MnTa₄ (I4/m) by PBEsol+DMFT → long-time d-shell moment in the paramagnet (maximum over sites) 0.121 μ_B, largest instantaneous d-shell magnetic moment 1.834 μ_B, effective mass enhancement 1.048
Pt5Au (P4/mmm) by AM05 (remark: doubtful: it includes the strain energy of another functional's geometry) → E_form 0.03 eV per atom
CHf₆N₂ (P-31m), (10-10) plane strained biaxially by -1% by SevenNet-0 (machine-learned potential) → energy relative to the unstrained structure 2.885 meV atom⁻¹, ⟨σ∥⟩ (tension positive) -2.971 GPa
C₁₆H₁₁BrO (P1) by r²SCAN+rVV10 (remark: doubtful: it includes the strain energy of another functional's geometry) → E_form -0.08 eV per atom
CdAsP (C2) by DFT-LDA → E_form -0.04 eV per atom
K₂SSe₃SrZn₂ (P-1) by SevenNet-0 (machine-learned potential) → mean atomic volume 28.5 Å³/atom
C₂₀H₁₄N₂S₆ (P2₁/c) by rVV10 (remark: without LO-TO splitting) → ω_max(Γ) 3108 cm⁻¹
C6H12Cl2HgN4O3 (P-1) by rVV10 → E_form -0.47 eV per atom
AgAlSTe (C2), C2 order by PBEsol+D3(BJ) (remark: doubtful: it includes the strain energy of another functional's geometry) → E_form -0.44 eV per atom
AgAlSe₂ (silver aluminum diselenide) (P-4m2) by r²SCAN → computed band-gap energy 1.30 eV [measured: AgAlSe2 (chalcopyrite, I-42d): band gap 2.55 eV]
In₄Ni₃PdSr₄ (Pm), +2% biaxial strain parallel to (010), zero out-of-plane strain by SevenNet-l3i5 (machine-learned potential) → energy relative to the unstrained structure 4.699 meV atom⁻¹, ⟨σ∥⟩ (tension positive) 1.466 GPa
Cr₄W₅ (I4/mmm) by SevenNet-0 (machine-learned potential) → lowest optical phonon frequency at Γ (imaginary shown as negative) 61.24 cm⁻¹
Mg₂O₃V (Immm) by LAK → max. atomic spin moment ms 2.539 μ_B
Pd2CuIn (P4/mmm), +2% biaxial strain in the (110) plane, other dimensions held by r²SCAN (remark: doubtful) → mean Fermi velocity ⟨vF⟩ 5.920 10⁵ m/s, energy relative to the unstrained structure 12.29 meV atom⁻¹
V5Mn4Cu (P4/mmm) by AM05 → density of states within about 0.2 eV of the Fermi energy 0.578 states/eV per atom
CdF₆Si (R-3) by GGA-PBEsol → incompressibility 25 GPa
21H-SiC (P3m1), +2% biaxial strain in the (0001) plane by HSE → strain component in the direction normal to (0001) -0.384 %
MnO₃Ti (R3c), under an applied pressure of 5 GPa by HSE → net magnetic moment μ 0.00 μ_B/atom
Co₉Cu₅ (Amm2), +3.6% biaxial strain parallel to (001), zero out-of-plane strain by SevenNet-0 (machine-learned potential) → energy relative to the unstrained structure 27.70 meV atom⁻¹, ⟨σ∥⟩ (tension positive) 10.18 GPa
ScGaAl2As4 (C2/m) by GGA-PBEsol → density of states within about 0.2 eV of the Fermi energy 0.317 states/eV per atom
Si₄Ta₃Ti₂ (P2₁/c) by GAM (remark: doubtful: it includes the strain energy of another functional's geometry) → E_form -0.91 eV per atom
MnTe2 (Cmce), +1.6% biaxial strain in the (001) plane, other dimensions held by rev-vdW-DF2 → density of states within about 0.2 eV of the Fermi energy 0.736 states/eV per atom, spin polarization near EF -13.09 %, max. atomic spin moment ms 3.002 μ_B, magnetocrystalline anisotropy energy (positive for an easy axis) 0.791 meV atom⁻¹, Ku 4.789 MJ/m³, orbital contribution to the magnetic moment of the most magnetic element 0.075 μ_B [measured: unstrained MnTe2 (cubic, Pa-3): ordered moment 5 μB (for Mn, 4.2 K)]
Ba2Bi2O5 (P21/c) by r²SCAN → computed band-gap energy 2.30 eV
C₁₃H₁₀N₄O₅ (C2), under an applied pressure of 1 GPa by r²SCAN+D3(BJ) → lattice constant a 20.02 Å, b-axis length 4.679 Å, c-axis length 6.545 Å, mass per unit volume 1.737 g cm⁻³, average distance from each atom to its closest neighbor 1.147 Å, shortest O–neighbor distance in the first coordination shell 1.223 Å [measured: C13H10N4O5 (C2): a = 20.95, b = 4.712, c = 6.715 Å (single crystal, single-crystal X-ray diffraction, on the paper's own axes)]